Simulation summary

Task: estimate the DFT-PBE result for Bi4Br2Ru [I4/m].
Answer: energy of formation -0.32 eV/atom

Experiment gives MnS2 (Pa-3) a volume of 18.76 Å³/atom (diffraction).
Task: estimate the DFT-PBE result for manganese disulphide (MnS2) [P2_1/m].
Answer: volume 21.5 Å³/atom

Task: estimate the DFT-PBE result for SbTbTe [P4/nmm].
Answer: volume 28.5 Å³/atom

Q: What does r²SCAN+rVV10 give for Y2Pd3Te3 [Imm2]?
A: The energy of formation is -1.08 eV/atom.

Q: What does r²SCAN+rVV10 give for GeHgRa2 [Fm-3m]?
A: The density is 8.30 g/cm³, the energy above competing phases is 11 meV/atom and the cohesive energy is 2.58 eV/atom.

Task: estimate the DFT-PBE result for As2CuTm [P4/nmm].
Answer: density 8.63 g/cm³, energy above competing phases -35 meV/atom and states at Fermi level 0.236 per eV per atom

Q: What does a learned potential, harmonic, on a structure that the potential relaxed and DFT didn't give for Ba2InO2N [Cmc21]?
A: The lowest optical phonon at Γ (negative if imaginary) by a learned potential is 68 cm⁻¹, the highest phonon at Γ without the LO shift by a learned potential is 538 cm⁻¹, the lowest phonon among the waves that double the cell (negative if imaginary) by a learned potential is 40 cm⁻¹, the most imaginary phonon (negative, or 0 if there is none) by a learned potential is 0 cm⁻¹, the top of the phonon spectrum by a learned potential is 603 cm⁻¹ and the mean phonon frequency by a learned potential is 237 cm⁻¹.

Task: estimate the r²SCAN+rVV10 result for B2NdO8Re [P-1] (remark: 4f moments left out).
Answer: net moment 0.00 μB/atom

Q: What does hybrid DFT (HSE06) give for BaLaMgO6Ta [I-4]?
A: The calculated least direct gap is 5.62 eV and the density is 7.34 g/cm³.

Task: estimate the DFT (r2SCAN) result for AuF6Pt [C2/c].
Answer: net moment 0.00 μB/atom

Task: estimate the HSEsol result for Mg3Se2Te [P3m1].
Answer: net moment 0.00 μB/atom

Task: estimate the DFT (r2SCAN) result for Co2ScSi2 [Pbcm].
Answer: net moment 0.00 μB/atom

Task: estimate the hybrid DFT (HSE06) result for YOCl [Pmmn].
Answer: calculated band gap 6.51 eV

Task: estimate the DFT (r2SCAN) result for Ti4RuB2As [I4/mcm].
Answer: net moment 0.00 μB/atom

Q: What does r²SCAN+U+rVV10 give for Mn2O4Sr [P-1]?
A: The energy of formation is -2.40 eV/atom.

Task: estimate the DFT (r2SCAN) result for B2EuF2O3 [P31m] (remark: the magnetic order is undecided).
Answer: net moment 0.88 μB/atom

Task: estimate the r²SCAN+rVV10 result for MnO2Sr [P4/mmm].
Answer: net moment 0.00 μB/atom

Q: What does DFT (r2SCAN) give for ThSnF6 [P3]?
A: The density is 5.63 g/cm³, the energy above competing phases is 47 meV/atom and the cohesive energy is 5.44 eV/atom.

Q: What does DFT-PBE give for Hf6NiPd2 [I4/mcm]?
A: The density is 12.87 g/cm³, the energy above competing phases is 49 meV/atom, the cohesive energy is 6.03 eV/atom and the states at Fermi level is 0.98 per eV per atom.

Q: What does DFT (r2SCAN) give for Cs5F11Ni2Rb2 [I4mm]?
A: The energy of formation is -2.74 eV/atom.

Q: What does DFT (r2SCAN) give for AuBa3 [P6_3/mcm]?
A: The density is 4.63 g/cm³.

Q: What does DFT (r2SCAN) give for Bi3Lu4 [I-43d]?
A: The density is 11.35 g/cm³, the cohesive energy is 4.14 eV/atom and the states at Fermi level is 0.497 per eV per atom.

Task: estimate the r²SCAN+rVV10 result for SrTe2Tl2 [R-3m].
Answer: density 6.93 g/cm³ and cohesive energy 3.33 eV/atom

Q: What does DFT (r2SCAN) give for NiPt2Y [Cmcm]?
A: The energy of formation is -0.79 eV/atom.